Simulation summary

Cs<sub>2</sub>Sn<sub>2</sub>O<sub>3</sub> in Pm-3m, without spin polarization by r2SCAN+rVV10 => V/N 25.6 Å^3/atom [observed: Cs2Sn2O3 (Pnma): volume = 26.63 Å³/atom (diffraction)]
ZrCu<sub>5</sub> in F-43m by r2SCAN, for the best-conducting or the mean polarisation => energy of the first plasmon for the polarisation of highest conductivity or averaged over polarisations 9.99 eV
Tl<sub>2</sub>CdSiTe<sub>4</sub> in I-42m by DFT-PBEsol => static k value 29.0
RbSrPt<sub>2</sub>As<sub>2</sub> in P-3m1 by DFT (r2SCAN) => net magnetic moment μ 0.00 μ_B/atom
CaPdZn in Pnma by DFT (r2SCAN) => V/N 19.9 Å^3/atom
PSCl in Ama2 by hybrid DFT (HSE06) => calculated bandgap 3.19 eV
LiBeSnF7 in P21/c by HSE06, on the structure from r2SCAN+rVV10, of the electrons alone, at long wavelengths => HSE06 refractive index 1.303, HSE06 birefringence 0.012
Na<sub>2</sub>TlBO<sub>3</sub> in Pmmn by DFT (r2SCAN) => V/N 13.5 Å^3/atom
Ba<sub>2</sub>P in R-3m by optB86b-vdW => net magnetic moment μ 0.00 μ_B/atom
CoNiBeSi in F-43m by r2SCAN, harmonic => lowest zone-center optical phonon frequency from r2SCAN (imaginary modes shown as negative) 260 cm^-1, highest zone-centre mode frequency from r²SCAN, neglecting LO–TO splitting 426 cm^-1, min. cell-doubling phonon freq. (r2SCAN, imaginary as negative) 164 cm^-1, largest-magnitude imaginary frequency in the r2SCAN phonon spectrum (shown as negative, 0 if none) 0 cm^-1, maximum phonon wavenumber at the r2SCAN level 478 cm^-1, ⟨ω<sub>ph</sub>⟩ (r2SCAN) 306 cm^-1
UNi<sub>2</sub>B<sub>2</sub> in I4/mmm by DFT (r2SCAN) => D<sub>calc</sub> 10.47 g cm⁻³, atomisation energy per atom 5.75 eV/atom, electronic DOS g(E<sub>F</sub>) 0.70 per eV per atom
Lu<sub>2</sub>O<sub>2</sub>S in P-3m1 by hybrid DFT (HSE06) => net magnetic moment μ 0.00 μ_B/atom